Computed values

[PBEsol] CeGe₂LuMg (No. 65), Si_{Ge} (next to 4 Ce, 1 Ge, 2 Lu and 2 Mg), x_Si = 25%: cell parameter a = 9.989 Å, unit-cell edge length b = 10.27 Å, lattice parameter c = 4.205 Å, avg. dopant–NN distance (9 neighbors) = 2.902 Å, atomic volume change ΔΩ/Ω_0 = -0.862 %
[PBE] PRuSc (No. 189): cell parameter a = 6.561 Å, lattice parameter c = 3.633 Å
[PBE] ordered Hf₀.₂₅Zr₀.₂₅Ti₀.₅O₂ (No. 25), substitutional vanadium on the Ti site (site 1 of 2), on 1 of 4 sublattice sites: cell parameter a = 3.880 Å, unit-cell edge length b = 3.935 Å, lattice parameter c = 10.21 Å, avg. dopant–NN distance (6 neighbors) = 1.963 Å, atomic volume change ΔΩ/Ω_0 = -0.530 %
[PBEsol] Au₂Ca₂Pb (No. 127), As_{Pb}, on 1 of 6 sublattice sites: cell parameter a = 8.044 Å, lattice parameter c = 3.696 Å, avg. dopant–NN distance (14 neighbors) = 3.385 Å, atomic volume change ΔΩ/Ω_0 = -1.385 %
[PBEsol] As₃BIn₂ (No. 8): cell parameter a = 6.983 Å, unit-cell edge length b = 11.90 Å, lattice parameter c = 3.910 Å, density = 5.737 g/cm^3, average nearest-neighbor distance ⟨d_NN⟩ = 2.272 Å, average nearest-neighbor distance for arsenic atoms = 2.125 Å
[PBE] HfO₄Sn (No. 31): cell parameter a = 3.230 Å, unit-cell edge length b = 9.700 Å, lattice parameter c = 4.850 Å
[PBE+D3(BJ)] BiTe₃Y (No. 160), I_{Te} (next to 3 Bi and 3 Y), 16.7% I-doped, under +0.8% (0001) epitaxial strain: cell parameter a = 4.358 Å, lattice parameter c = 31.99 Å, avg. dopant–NN distance (6 neighbors) = 3.661 Å, atomic volume change ΔΩ/Ω_0 = 4.772 %
[PBE] Cu₅Zn₂ (No. 166): cell parameter a = 2.623 Å, lattice parameter c = 44.39 Å, density = 8.449 g/cm^3, average nearest-neighbor distance ⟨d_NN⟩ = 2.587 Å, minimum atomic pair distance r_min = 2.560 Å
[PBEsol] CN₂NbTa₂ (No. 38), Zr_{Ta}, x_Zr = 25%: cell parameter a = 2.936 Å, unit-cell edge length b = 9.243 Å, lattice parameter c = 5.202 Å, avg. dopant–NN distance (6 neighbors) = 2.236 Å, atomic volume change ΔΩ/Ω_0 = 2.593 %
[LDA] 4H-SZn (No. 186), Al_{Zn} (site 2 of 2), 25% Al-doped, under +0.5% (0001) epitaxial strain: cell parameter a = 3.766 Å, lattice parameter c = 12.13 Å, avg. dopant–NN distance (4 neighbors) = 2.279 Å, atomic volume change ΔΩ/Ω_0 = -0.224 %
[PBEsol] ordered InP₀.₂As₀.₂Sb₀.₆ (No. 160): cell parameter a = 4.460 Å, lattice parameter c = 54.73 Å, density = 5.522 g/cm^3, average nearest-neighbor distance ⟨d_NN⟩ = 2.684 Å, minimum atomic pair distance r_min = 2.551 Å
[PBEsol] MoNTi (No. 109): cell parameter a = 4.189 Å, lattice parameter c = 8.082 Å, density = 7.391 g/cm^3, average nearest-neighbor distance ⟨d_NN⟩ = 2.041 Å, minimum atomic pair distance r_min = 2.034 Å
[PBEsol] LiO (No. 189), Cl_{O} (site 2 of 2), on 1 of 18 sublattice sites: cell parameter a = 5.460 Å, lattice parameter c = 4.536 Å, average distance from the dopant site to its nearest neighbor = 2.314 Å, atomic volume change ΔΩ/Ω_0 = 21.21 %
[PBE+D3(BJ)] Ru2Br3I3 (Amm2): cell parameter a = 5.975 Å, unit-cell edge length b = 11.50 Å, lattice parameter c = 6.684 Å
[r²SCAN] CNNbTi (No. 160), Cl_{C}, x_Cl = 7.69%: cell parameter a = 3.108 Å, lattice parameter c = 15.30 Å, avg. dopant–NN distance (6 neighbors) = 2.480 Å, atomic volume change ΔΩ/Ω_0 = 2.217 %
[PBEsol] Co₅Y (No. 191), Zn_{Co} (6-fold site), x_Zn = 10%: cell parameter a = 4.865 Å, lattice parameter c = 3.896 Å, avg. dopant–NN distance (6 neighbors) = 2.431 Å, atomic volume change ΔΩ/Ω_0 = 1.598 %
[PBE] defect chalcopyrite CdGa2S4 (I-4), Si substituting for Ga (site 2 of 2), 1 in 10: cell parameter a = 5.669 Å, lattice parameter c = 10.44 Å, avg. dopant–NN distance (4 neighbors) = 2.179 Å, atomic volume change ΔΩ/Ω_0 = 1.017 %
[PBEsol] C₂SiTa (No. 156): cell parameter a = 3.195 Å, lattice parameter c = 5.516 Å, density = 7.935 g/cm^3, average nearest-neighbor distance ⟨d_NN⟩ = 1.956 Å, minimum atomic pair distance r_min = 1.921 Å
[r²SCAN] Mg5ZnO6 (C2/m): cell parameter a = 12.97 Å, unit-cell edge length b = 2.978 Å, lattice parameter c = 5.952 Å, density = 4.199 g/cm^3, average nearest-neighbor distance ⟨d_NN⟩ = 2.095 Å, lattice angle β of the conventional cell = 103.3 degrees
[PBE] stishovite (SiO2) (P42/mnm), Ag substituting for Si, 1 in 8: cell parameter a = 4.308 Å, lattice parameter c = 2.760 Å, avg. dopant–NN distance (6 neighbors) = 2.009 Å, atomic volume change ΔΩ/Ω_0 = 6.107 %
[PBE] hcp Cd (No. 194) (remark: doubtful: the k-mesh, or the interpolation on it, may be too coarse): cell parameter a = 3.000 Å, lattice parameter c = 5.917 Å; vs experiment: a = 2.979, c = 5.618 Å (HCP)
[r²SCAN] Al₅Ba₅Pb (No. 187) (remark: doubtful: the k-mesh, or the interpolation on it, may be too coarse): cell parameter a = 6.105 Å, lattice parameter c = 11.18 Å; vs experiment: a = 6.069, c = 11.12 Å (diffraction)
[PBE] Co₄Ir (No. 12): cell parameter a = 8.461 Å, unit-cell edge length b = 2.583 Å, lattice parameter c = 6.233 Å, density = 12.11 g/cm^3, average nearest-neighbor distance ⟨d_NN⟩ = 2.482 Å, lattice angle β of the conventional cell = 120.5 degrees
[PBE] ordered Hg₀.₅Cd₀.₅Se₀.₅Te₀.₅ (No. 160): cell parameter a = 4.544 Å, lattice parameter c = 22.24 Å, density = 6.509 g/cm^3, average nearest-neighbor distance ⟨d_NN⟩ = 2.749 Å, minimum atomic pair distance r_min = 2.715 Å